Na2CdSnSe4 [C2/m] by revPBE (remark: doubtful: it includes the strain energy of another functional's geometry) -> formation energy -0.7 eV per atom
(100)-oriented Nb$_{2}$CTe surface [Imm2], 4.8 Å film by PBE -> DOS within ~0.2 eV of E$_{F}$ 0.646 states/eV per atom
TaTe4 [P4/mcc], (110) surface, 9.2 Å film by PBEsol -> mean nearest-neighbour (NN) spacing 2.826 Å, distance between the top and bottom atomic planes of the slab 8.346 Å, closest atom–atom distance 2.812 Å
GeBiSbTe4 [Pm], sheet, 1 layer by HSE06 (remark: doubtful) -> EA 4.2 eV
wurtzite AlN [P6$_{3}$mc], Ge-on-Al substitution, under +2.4% of biaxial strain in the (0001) plane, 1 in 36 by PBE (remark: doubtful: it includes the strain energy of another functional's geometry) -> energy of substitution 4.7 eV
Sb$_{2}$Te$_{3}$ [Pnma], freestanding sheet, 1 layer by HSE06@PBE -> EA 3.8 eV
Sn$_{3}$Au [P4/mmm] by LDA (remark: doubtful) -> DOS within ~0.2 eV of E$_{F}$ 0.531 states/eV per atom, average electron speed at the Fermi level 9.472 10⁵ m/s
ordered Sc$_{0.8}$In$_{0.2}$N [C2/m], neutral O in an interstitial position, 30-atom cell, from the pure elements by PBE+rVV10L (remark: doubtful: it includes the strain energy of another functional's geometry) -> energy of formation 0.7 eV
BiSnSbS$_{4}$, freestanding sheet by PBE+D3(BJ) (remark: doubtful) -> EA 5.3 eV
ordered In$_{0.5}$Ga$_{0.5}$S [R3m], freestanding sheet, 3 layers by LDA (remark: doubtful) -> valence band maximum below the vacuum level 5.3 eV
Cd$_{6}$Se$_{5}$S [P31m] by LDA (remark: doubtful: it includes the strain energy of another functional's geometry) -> formation energy -0.6 eV per atom
AlGaPAs [Cm] by PBEsol (remark: doubtful) -> mean high-frequency relative permittivity 10.40, static refractive index n(0) averaged over directions 3.224
ZnH$_{2}$O$_{2}$, neutral H monovacancy in a sheet, 35-atom cell by HSE06@PBE (remark: doubtful) -> EA 3.6 eV
(111)-oriented Mg$_{3}$Pd surface [Pm$\bar{3}$m], 9.6 Å film by PBEsol -> mean nearest-neighbour (NN) spacing 2.811 Å, distance between the top and bottom atomic planes of the slab 7.341 Å, closest atom–atom distance 2.720 Å
β-HgS by PBEsol -> unit cell dimension a 5.889 Å, volumetric mass density 7.566 g cm⁻³, mean nearest-neighbour (NN) spacing 2.550 Å, average distance from Hg to its 4 nearest neighbors 2.550 Å; vs observed: a = 5.84 Å (β, zincblende, 298 K), density = 7.7 g/cm³ (metacinnabar (α', cubic))
Y$_{2}$O$_{3}$ [R$\bar{3}$c] by LDA -> V/N 14 Å^3/atom; vs observed: Y2O3 (Ia-3): volume = 14.91 Å³/atom (diffraction)
WSSe, freestanding sheet by HSE06@PBE (remark: doubtful) -> EA 3.1 eV
(001)-oriented bcc Ta surface, 5.0 Å film by PBEsol -> surface energy 2.7 J m⁻²; vs observed: Ta (bcc, Im-3m): mean surface energy = 2.8 J/m²
In$_{4}$Al$_{2}$P$_{2}$As$_{3}$Sb [P1] by PBE -> isotropic aggregate V$_{P}$ 4.481 km s⁻¹, shear sound speed (polycrystalline) 2.498 km s⁻¹, Debye characteristic temperature from elastic data 275.1 K
BaCuCoAs2 [I-4m2] by PBE -> formation energy -0.5 eV per atom
AlB2As2P [P3m1], neutral B-on-P antisite (site 1 of 2), 48-atom cell, from the pure elements by PBEsol -> energy of formation 2.2 eV
Ga6PN5 [Cm] by MACE-MPA-0 (machine-learned potential) -> compression modulus 47 GPa
Sr4H3F5 [P-43m] by r2SCAN -> conduction-band effective mass 2.34 m₀
IrMoO5 [Amm2] by PBE -> DOS within ~0.2 eV of E$_{F}$ 0.285 states/eV per atom